DFT results

Within hybrid DFT (HSE06), Hg2SiS4 (I-42m) is found to have a V/N of 25 Å3/atom.
tetragonal CrCu₂Se₄Si (I4̄2m, tetragonal) was studied in PET-OMat-S (machine-learned potential), where its elastic stiffness c44 equals 30.01 GPa, its Poisson's ratio (Voigt–Reuss–Hill average) equals 0.361, its longitudinal wave velocity of the polycrystalline aggregate equals 4.142 km s⁻¹, its v_t (polycrystal) equals 1.934 km s⁻¹ and its Θ_D (elastic) equals 231.6 K.
hexagonal molybdenum selenide (MoSe₂) (P6̄m2, hexagonal) (at 1 GPa) was studied in GFN1-xTB (tight binding) (remark: doubtful: it relaxed to a cell whose proportions differ from the given one's by over 8%), where its electron band mass equals 0.95 m₀. Measurements on MoSe2 (1H monolayer, P63/mmc) find an electron mass of 0.8 m_e (monolayer, temperature dependence of Shubnikov-de Haas oscillation amplitude).
LiTaO3 (Pnma) (at 6 GPa) was studied in hybrid DFT (HSE06), where its d_max from O to its first coordination shell equals 2.075 Å and its volume strain ε_V equals -9.545 %.
Within DFT (r2SCAN), ReMoSe4 (Cmmm) is found to have a mass density of 7.823 g cm⁻³, a mean nearest-neighbour distance of 2.477 Å, an a of 8.595 Å, a cell length b of 8.611 Å, a unit-cell parameter c of 3.431 Å and a ⟨d_NN⟩ (Mo site, 6-fold coordination) of 2.508 Å.
Within DFT (r2SCAN), monoclinic Al₃As₄In₃P₂ (Cm, monoclinic) (at 1 GPa) is found to have a d_max from In to its first coordination shell of 2.662 Å and a volume strain ε_V of -1.377 %.
Within DD-r2SCANH, orthorhombic potassium palladium oxide (K₂PdO₂) (Immm, orthorhombic) is found to have a computed minimum direct energy gap of 4.283 eV.
tetragonal AlO₂SY (P4mm, tetragonal) was studied in DFT (r2SCAN), where its strong optical absorption onset E_onset at 10 μm⁻¹ equals 4.964 eV, its reflectivity at 589 nm equals 13.55 %, its n(589 nm) equals 2.165, its k at 589 nm equals 0.000, its n(193 nm) equals 2.579 and its k at 193 nm equals 1.224.